| Formula | Space group | Functional | Result | measured |
|---|---|---|---|---|
| Ga1 K1 Si1 | P-6m2 | r2SCAN shifted to the HSE06 gap | calculated onset energy in excess of the band gap E_g 0.43 eV; photon energy hν at the 10 per micron onset of direct absorption 1.02 eV; direct optical absorption coefficient α at λ = 589 nm 33 per μm; limiting efficiency of a 0.5-micrometre-thick solar cell based on the direct absorption spectrum 12.0 % | - |
| LiNbRhIn | F-43m | DFT-r2SCAN | stiffness coefficient c11 212 GPa; stiffness coefficient c12 118 GPa; stiffness coefficient c44 91.3 GPa | - |
| H1 Mn1 Ni1 O3 | Cmc21 | r2SCAN+U | formation energy -1.55 eV/atom | - |
| Bi3 Cu1 Zr5 | P63/mcm | DFT-r2SCAN | mean atomic volume 21.9 A^3/atom | volume = 22.81 Å³/atom (293 K, diffraction) |
| Au2 Ir1 Sn4 | C2/m | DFT-r2SCAN | ρλ along the worst axis 24.4 ×10⁻¹⁶ Ω m² | - |
| Ag1 Au3 Ga4 Y2 | P-4m2 | DFT-r2SCAN | 4s orbital population per Ga atom (occupied states) 1.2; gallium 4s band centre (filled states only, Fermi level at zero) -6.87 eV; 4p orbital population per Ga atom (occupied states) 2.5; gallium 4p band centre (filled states only, Fermi level at zero) -3.27 eV | - |
| Ba8PtO2 | C2/m | r2SCAN+rVV10 | mean atomic volume 49.0 A^3/atom | - |
| Fe4 Ir1 Rh3 | Pmmm | DFT-r2SCAN | calculated electronic band gap 0.00 eV | - |